DFT results

Crystal & Space group & System & Theory & Remark & Result & measured \\
\hline
beta-tin & - & +2% biaxial strain in the (001) plane, other dimensions held & revTPSS & - & near-Fermi-level density of states (DOS, window half-width ≈ 0.2 eV) 0.485 states/eV per atom; average Fermi velocity 12.75 10⁵ m/s & - \\
gallium aluminum nitride (Ga$_{2}$AlN$_{3}$) & P3m1, #156 & at 12 GPa & GLLB-SC & - & electron effective mass m* 0.28 m_e & - \\
CoNi3Si8 & Cmmm & -1% uniaxial strain along [001] & CHGNet 0.3.0 (machine-learned potential) & - & cell volume per atom 13.1 Å^3/atom & - \\
ordered Sn$_{0.25}$Si$_{0.75}$ & C2/m, #12 & on the lattice of GeSi3 & DFT-PBE & - & mean distance to the closest neighbouring atom 2.362 Å; mean Sn-site bond distance (CN = 4) 2.561 Å & - \\
SbNbC$_{2}$ & P6$_{3}$mc, #186 & on the lattice of SbVC2 & DFT-r2SCAN & - & mean distance to the closest neighbouring atom 2.068 Å; mean Nb-site bond distance (CN = 4) 2.055 Å & - \\
rock salt vanadium carbide & Fm-3m, #225 & - & r2SCAN+rVV10 & - & calculated energy band gap 0.00 eV & band gap = 0 eV (NaCl type, a metal, no gap) \\
indium gallium aluminum arsenide (In$_{2}$Ga$_{3}$AlAs$_{6}$) & P3m1, #156 & - & DFT-PBE & doubtful: the gap is so narrow that the bands may be crossed or inverted & calculated direct band gap 0.056 eV & - \\
intermetallic NbCo$_{2}$Pt & P4/mmm, #123 & +2% uniaxial strain along [110] & DFT-PBEsol & - & cell volume per atom 13.0 Å^3/atom & - \\
intermetallic PtNi$_{3}$Al$_{4}$ & P4/mmm, #123 & - & MS2 & doubtful: it includes the strain energy of another functional's geometry & formation energy -0.69 eV atom⁻¹ & - \\
CSi$_{7}$ & Amm2, #38 & - & PET-OMat-S (machine-learned potential) & - & cell volume per atom 17.6 Å^3/atom & - \\
germanium dioxide & I4$_{1}$/amd, #141 & - & PBE+D3(BJ) & - & formation energy -1.58 eV atom⁻¹ & GeO2 (phase not stated): formation enthalpy = -551 kJ/mol (298 K) \\
ZrVSi2 & Pmmm & - & DFT-PBE & - & near-Fermi-level density of states (DOS, window half-width ≈ 0.2 eV) 0.778 states/eV per atom; average Fermi velocity 3.655 10⁵ m/s; isotropic shear modulus μ (Hill approximation) 51.84 GPa; E$_{VRH}$ 137.5 GPa; ν$_{VRH}$ 0.326; longitudinal sound speed in the polycrystalline material 6.168 km/s & - \\
ordered W$_{0.5}$Mo$_{0.5}$O$_{3}$ & Pmm2, #25 & -1.5% uniaxial strain along [100] & DFT-PBE & doubtful & strain energy E$_{s}$ 3.721 meV/atom & - \\
K$_{3}$CO$_{3}$F & R-3c, #167 & -2% biaxial strain in the (10-10) plane & HSE06@PBE & - & calculated energy band gap 5.79 eV & - \\
NbV3O8 & Cm & - & HSE03 & - & highest spin magnetic moment among all atomic sites 1.346 μB & - \\
copper gallium vanadium selenide (Cu$_{2}$GaVSe$_{4}$) & I-4, #82 & - & DFT-PBEsol & - & cell volume per atom 21.4 Å^3/atom & - \\
GeWS2Te2 & P3m1 & - & DFT-PBE & - & near-Fermi-level density of states (DOS, window half-width ≈ 0.2 eV) 0.585 states/eV per atom & - \\
CoMnSb$_{2}$As$_{2}$ & Pm, #6 & - & DFT (LDA) & - & near-Fermi-level density of states (DOS, window half-width ≈ 0.2 eV) 0.654 states/eV per atom; DOS spin polarization near E$_{F}$ -47.99 %; highest spin magnetic moment among all atomic sites 0.832 μB & - \\
Zn3Ga2O6 & R3m & - & DFT-PBE & - & unit-cell edge length a 3.239 Å; c 42.12 Å; mass density 5.618 g/cm^3; mean distance to the closest neighbouring atom 1.981 Å; minimum distance from Zn to its nearest neighbors 1.992 Å; longest Zn–neighbour distance in the first coordination sphere 1.999 Å & - \\
zirconium niobium oxide (ZrNbO$_{4}$) & P-4m2, #115 & - & MACE-MPA-0 (machine-learned potential) & - & elastic stiffness coefficient c$_{11}$ 314.8 GPa; elastic stiffness coefficient c$_{12}$ 225.0 GPa; elastic stiffness coefficient c$_{13}$ 83.54 GPa; elastic stiffness coefficient c$_{33}$ 280.8 GPa; elastic stiffness coefficient c$_{44}$ -36.11 GPa & - \\
Sc$_{3}$BAlN$_{5}$ & Cm, #8 & - & DFT-PBE & - & electron effective mass m* 0.55 m_e & - \\
ordered CdS$_{0.125}$Se$_{0.125}$Te$_{0.75}$ & Pmm2, #25 & +1% biaxial strain in the (100) plane, other dimensions held & DFT-PBE & - & strain energy E$_{s}$ 1.567 meV/atom; mean in-plane stress (negative in compression) 0.849 GPa & - \\
hexagonal delafossite CuScO$_{2}$ & - & +2.4% biaxial strain in the (10-10) plane, other dimensions held & rigid-ion Morse (force field) & - & strain energy E$_{s}$ 18.68 meV/atom; mean in-plane stress (negative in compression) 9.057 GPa & - \\
α-Ga4GeO8 & C2/m & - & HSE06@PBE & - & calculated energy band gap 4.08 eV & - \\
CuYS$_{2}$O$_{8}$ & Amm2, #38 & - & DFT (LDA) & - & electron effective mass m* 0.56 m_e & - \\
Ge$_{7}$C & Pmn2$_{1}$, #31 & - & DFT-r2SCAN & - & bulk modulus K 82 GPa & - \\
Mg$_{3}$PSb & Pmm2, #25 & - & PET-OMAD-S (machine-learned potential) & - & cell volume per atom 25.0 Å^3/atom & - \\
ordered GaTe$_{0.5}$Se$_{0.5}$ & - & 2D slab, +4.5% uniaxial strain along a shortest lattice vector & DFT-PBE & doubtful & ionization potential (IP) 5.65 eV & - \\
CSi$_{3}$ & P3m1, #156 & +0.5% uniaxial strain along [0001] & GFN1-xTB (tight binding) & - & near-Fermi-level density of states (DOS, window half-width ≈ 0.2 eV) 0.052 states/eV per atom; strain energy E$_{s}$ 0.375 meV/atom; σ (uniaxial, tension positive) 1.201 GPa & - \\
alpha-quartz silica & - & +1.6% biaxial strain in the (0001) plane & PET-OMat-S (machine-learned potential) & - & cell volume per atom 13.6 Å^3/atom & unstrained SiO2 (P3221): volume = 12.57 Å³/atom (diffraction) \\
fluorite-type SnO2 & Fm-3m & - & DFT (LDA) & - & mass density 7.777 g/cm^3; mean distance to the closest neighbouring atom 2.186 Å; unit-cell edge length a 5.049 Å; mean Sn-site bond distance (CN = 8) 2.186 Å & SnO2 (phase not stated): density = 6950 kg/m³ (tetragonal) \\
lanthanum yttrium aluminum oxide (LaYAl$_{2}$O$_{6}$) & I-42m, #121 & +0.8% uniaxial strain along [100] & DFT-PBEsol & - & strain energy E$_{s}$ 0.594 meV/atom; σ (uniaxial, tension positive) 2.359 GPa & - \\